| Formula | Symmetry | Method | Result | observed |
|---|---|---|---|---|
| hexagonal LiCaP | P6₃/mmc | r²SCAN | magnetic moment 0.0 μB/atom | - |
| hexagonal LaCo | P6₃/mmc | r²SCAN | largest atomic moment 1.39 μB; magnetisation 0.00 T; size of the spin polarisation at Fermi level 0.0 %; lead of parallel spins over the best other order -68 meV per magnetic atom | - |
| monoclinic AgBiSe₂ (silver bismuth diselenide) | P2₁/m | r2SCAN+rVV10 | volume 27 Å³/atom | AgBiSe2 (R-3m): volume 24.77 Å³/atom (diffraction) |
| rhombohedral CdZn₂F₆ | R3̄ | HSE06 | theoretical band gap 5.9 eV | - |
| cubic Na₃Co₄Ge₄ | I4̄3m | PBEsol | formation energy -0.2 eV/atom | - |
| BaCo2Se4 | I4/m | r²SCAN | formation energy -0.8 eV/atom | - |
| tetragonal Sr₂BiH | P4/nmm | HSE06 | theoretical least direct gap 1.71 eV | - |
| hexagonal MnBe₂ | P6₃/mmc | PBE | magnetic moment 0.0 μB/atom | - |
| orthorhombic KFe₄Se₄ | Amm2 | r2SCAN+rVV10 | largest atomic moment 3.16 μB; magnetisation 0.00 T; lead of parallel spins over the best other order -153 meV per magnetic atom | - |
| Rb9Te10 | P2/m | r2SCAN+rVV10 | volume 40 Å³/atom | - |
| Pr2NiGaO6 | P-1 | r²SCAN | formation energy -2.7 eV/atom | - |
| tetragonal LiHgVO₄ | P4̄2₁m | HSE06 | theoretical least direct gap 4.02 eV | - |
| orthorhombic CsYCoSe₃ | Cmcm | r2SCAN+rVV10 | magnetic moment 0.0 μB/atom | - |
| half-Heusler ZrRuSb | - | r²SCAN | formation energy -0.7 eV/atom | - |
| UHf4N5 | I4/m | r²SCAN | formation energy -1.8 eV/atom | - |
| orthorhombic Fe₂VO₅F | Pmn2₁ | r2SCAN+U | formation energy -2.1 eV/atom | - |